tetragonal Fe4CoPd2Ni (No. 139), ε_biax = +2.4% in the (001) plane, all other strains zero
functional: GGA-PBEsol
density of states within about 0.2 eV of the Fermi level: 0.828 states/eV per atom
spin polarisation near the Fermi level: -63.95 %
largest spin moment on one atom: 2.787 μB
magnetocrystalline anisotropy (positive for an easy axis): 0.000 meV/atom
magnetocrystalline anisotropy per volume (positive for an easy axis): 0.000 MJ/m³
orbital moment of the most magnetic element: 0.062 μB

tetragonal Nb3Si2 (No. 127), ε_biax = +1.6% in the (100) plane
functional: GGA-PBEsol
density of states within about 0.2 eV of the Fermi level: 0.685 states/eV per atom
energy relative to the unstrained cell: 8.259 meV/atom
mean in-plane stress, positive in tension: 5.669 GPa

Y2W (I4/mmm), at 2 GPa
functional: r²SCAN
density of states within about 0.2 eV of the Fermi level: 1.412 states/eV per atom
mean Fermi velocity: 3.491 10⁵ m/s

rock-salt TiC
functional: optB88-vdW
density of states within about 0.2 eV of the Fermi level: 0.147 states/eV per atom

Mg2Sc6N (Fm-3m)
functional: GGA-PBEsol
density of states within about 0.2 eV of the Fermi level: 1.130 states/eV per atom
shear modulus (Hill average): 41.74 GPa
Young's modulus (Hill average): 103.2 GPa
elastic constant C11: 96.71 GPa
elastic constant C12: 49.41 GPa
elastic constant C44: 61.05 GPa

tetragonal UFe2Si2 (No. 139), ε_biax = +2.25% in the (001) plane
functional: LDA
density of states within about 0.2 eV of the Fermi level: 0.866 states/eV per atom
largest spin moment on one atom: 0.000 μB

tetragonal CeScSi (No. 139)
functional: PBEsol+SOC
density of states within about 0.2 eV of the Fermi level: 3.165 states/eV per atom
largest spin moment on one atom: 0.588 μB
largest orbital moment on one atom, in size: 0.423 μB
experiment: CeScSi (P-1): ordered moment 1.51 μB (for Ce, 1.5 K, neutron powder diffraction)

tetragonal Au5Al (No. 123), ε_biax = +1.6% in the (001) plane
functional: r2SCAN+D3(BJ)
density of states within about 0.2 eV of the Fermi level: 0.289 states/eV per atom

Mg2Ir2Ga3 (C2/m), +1.2% biaxial strain in the (001) plane
functional: r²SCAN
density of states within about 0.2 eV of the Fermi level: 0.370 states/eV per atom
mean in-plane stress, positive in tension: 1.612 GPa

B19 WIr, shear strain of +2.25% between the [001] and [100] directions
functional: HSE06
density of states within about 0.2 eV of the Fermi level: 0.486 states/eV per atom
mean Fermi velocity: 6.443 10⁵ m/s

monoclinic Mo4WAl (No. 12), ε_biax = +2% in the (001) plane
functional: TASK
density of states within about 0.2 eV of the Fermi level: 0.519 states/eV per atom

monoclinic NiGe2 (No. 12)
functional: HSEsol
density of states within about 0.2 eV of the Fermi level: 0.252 states/eV per atom

rhombohedral SbInPAs (No. 160)
functional: HSE06
remark: doubtful: the cells may differ in a second way, such as a distortion that only some of them made, so their differences needn't come from the stated change
density of states within about 0.2 eV of the Fermi level: 0.064 states/eV per atom

D022 Ni3Al
functional: rSCAN
density of states within about 0.2 eV of the Fermi level: 1.270 states/eV per atom
mean Fermi velocity: 1.824 10⁵ m/s

PtNi3Ge2 (P-6m2)
functional: r²SCAN
density of states within about 0.2 eV of the Fermi level: 0.590 states/eV per atom

Nb3Mn (P4/nmm)
functional: MGGAC
remark: not the ground state
density of states within about 0.2 eV of the Fermi level: 1.183 states/eV per atom
spin polarisation near the Fermi level: -9.65 %
largest spin moment on one atom: 3.662 μB

cubic ZnCu4In (No. 216), fixed MgCu4In cell
functional: r²SCAN
density of states within about 0.2 eV of the Fermi level: 0.407 states/eV per atom

tetragonal CaNiN (No. 123), +1.6% [001] uniaxial strain
functional: revTPSS
density of states within about 0.2 eV of the Fermi level: 0.531 states/eV per atom
mean Fermi velocity: 4.320 10⁵ m/s

monoclinic FeSe4 (No. 12), fixed RuSe4 cell
functional: optB86b-vdW
remark: doubtful: the average over energy may be far from the value at the Fermi level itself, and can even change the other way
density of states within about 0.2 eV of the Fermi level: 0.300 states/eV per atom

tetragonal MnFe2Pt2Ni5 (No. 123), -0.5% [100] uniaxial strain
functional: GGA-PBEsol
density of states within about 0.2 eV of the Fermi level: 1.281 states/eV per atom
spin polarisation near the Fermi level: -23.48 %
largest spin moment on one atom: 3.108 μB
energy relative to the unstrained cell: 0.231 meV/atom
uniaxial stress, positive in tension: -1.290 GPa

cubic Ir7Sn (No. 225), +1.6% [110] uniaxial strain
functional: HSE12
density of states within about 0.2 eV of the Fermi level: 0.449 states/eV per atom

Sc4C (Cmce)
functional: GGA-PBEsol
density of states within about 0.2 eV of the Fermi level: 1.625 states/eV per atom

monoclinic Pd5Ag (No. 12), ε_biax = -1% in the (001) plane
functional: HISS
density of states within about 0.2 eV of the Fermi level: 0.970 states/eV per atom

tetragonal CdGa2 (No. 139)
functional: BEEF-vdW
density of states within about 0.2 eV of the Fermi level: 0.445 states/eV per atom
mean Fermi velocity: 11.28 10⁵ m/s

monoclinic Pt2Ni2Ge3Si (No. 6)
functional: GGA-PBEsol
density of states within about 0.2 eV of the Fermi level: 0.349 states/eV per atom

tetragonal TaMnPd6 (No. 123), under an applied pressure of 10 GPa
functional: HSE12
density of states within about 0.2 eV of the Fermi level: 0.159 states/eV per atom
spin polarisation near the Fermi level: 19.89 %
shear modulus (Hill average): 105.6 GPa
Young's modulus (Hill average): 275.0 GPa
elastic constant C11: 340.9 GPa
elastic constant C12: 175.9 GPa

tetragonal VNi6Si (No. 123)
functional: vdW-DF-cx
density of states within about 0.2 eV of the Fermi level: 0.771 states/eV per atom

tetragonal TiFe2Al (No. 123), ε_biax = -2.25% in the (100) plane
functional: r²SCAN
density of states within about 0.2 eV of the Fermi level: 0.746 states/eV per atom
mean Fermi velocity: 2.219 10⁵ m/s
spin polarisation near the Fermi level: -75.93 %
largest spin moment on one atom: 0.603 μB
energy relative to the unstrained cell: 12.13 meV/atom
mean in-plane stress, positive in tension: -7.970 GPa

tetragonal SnCd3Se4 (No. 139), ε_biax = -3% in the (001) plane
functional: SOGGA11
density of states within about 0.2 eV of the Fermi level: 0.164 states/eV per atom
energy relative to the unstrained cell: 25.05 meV/atom
mean in-plane stress, positive in tension: -5.634 GPa

trigonal ZrMoS2Te2 (No. 156)
functional: SCAN
density of states within about 0.2 eV of the Fermi level: 0.287 states/eV per atom

tetragonal MgZr2Mo (No. 123)
functional: SOGGA11
remark: doubtful: it relaxed to a cell whose proportions differ from the given one's by over 8%
density of states within about 0.2 eV of the Fermi level: 1.052 states/eV per atom
mean Fermi velocity: 2.658 10⁵ m/s
elastic constant C11: 156.9 GPa
elastic constant C12: 58.56 GPa
elastic constant C13: 52.04 GPa
elastic constant C33: 39.85 GPa

orthorhombic Mg2Au2Ga (No. 71), ε_biax = +3% in the (010) plane
functional: r2SCAN+D4
density of states within about 0.2 eV of the Fermi level: 0.288 states/eV per atom